Computed values

delta-molybdenum mononitride in P6₃mc, No. 186
functional: LDA
elastic constant C33: 836 GPa
elastic constant C44: 304 GPa
elastic constant C66: 194 GPa

K₂Ca(CO₃)₂ in R3̄m, No. 166
functional: PBE+D3
elastic constant C33: 50.7 GPa
elastic constant C44: 12.9 GPa
elastic constant C66: 40.9 GPa

antifluorite dimagnesium stannide
functional: optB86b-vdW
elastic constant C33: 76.2 GPa
elastic constant C44: 33.4 GPa
elastic constant C66: 33.4 GPa
expt.: C44 = 36.6 GPa (sound velocities)

L12 LiAl₃
functional: PBE+D3
elastic constant C33: 146 GPa
elastic constant C44: 46.0 GPa
elastic constant C66: 46.0 GPa

α-SnSe in Pnma
functional: RPBE
elastic constant C33: 13.8 GPa
elastic constant C44: 17.8 GPa
elastic constant C66: 5.4 GPa

NaCl-type terbium(III) nitride
functional: revTPSS
elastic constant C33: 350 GPa
elastic constant C44: 118 GPa
elastic constant C66: 118 GPa

barium chromate(VI) in Pnma, No. 62
functional: HSE06+D3
elastic constant C33: 110 GPa
elastic constant C44: 2.1 GPa
elastic constant C66: 18.3 GPa

zinc-blende AlAs in F-43m
functional: vdW-DF3-opt2
elastic constant C33: 106 GPa
elastic constant C44: 53.1 GPa
elastic constant C66: 53.1 GPa
expt.: C44 = 57.2 GPa (zinc blende, 300 K)

2H-stannic sulfide in P3̄m1, No. 164
functional: optB86b-vdW
elastic constant C33: 27.8 GPa
elastic constant C44: 10.1 GPa
elastic constant C66: 45.0 GPa
expt.: C33 = 39 GPa (2H (also labelled 1T), trigonal berndtite, single crystal, 295 K, rho*v_L^2 from time-domain Brillouin scattering velocity)

fcc palladium
functional: OFR2
elastic constant C33: 231 GPa
elastic constant C44: 76.2 GPa
elastic constant C66: 76.2 GPa
expt.: C44 = 72 GPa (fcc, 300 K)

LaPdBi in F-43m
functional: PBE0
elastic constant C33: 136 GPa
elastic constant C44: 33.9 GPa
elastic constant C66: 33.9 GPa

tetragonal barium tungsten oxide
functional: MS2
elastic constant C33: 81.3 GPa
elastic constant C44: 26.7 GPa
elastic constant C66: 34.1 GPa

palladium monohydride in Fm3̄m, No. 225
functional: RPBE
elastic constant C33: 179 GPa
elastic constant C44: 58.4 GPa
elastic constant C66: 58.4 GPa

zirconium disilicide in Cmcm, No. 63
functional: r2SCANh
remark: perhaps far from converged in the k-mesh
elastic constant C33: 312 GPa
elastic constant C44: 114 GPa
elastic constant C66: 119 GPa

chalcopyrite copper thiogallate in I4̄2d, No. 122
functional: rev-vdW-DF2
elastic constant C33: 109 GPa
elastic constant C44: 48.7 GPa
elastic constant C66: 49.0 GPa

diiron phosphide in P6̄2m, No. 189
functional: r2SCAN+D4
elastic constant C33: 351 GPa
elastic constant C44: 132 GPa
elastic constant C66: 118 GPa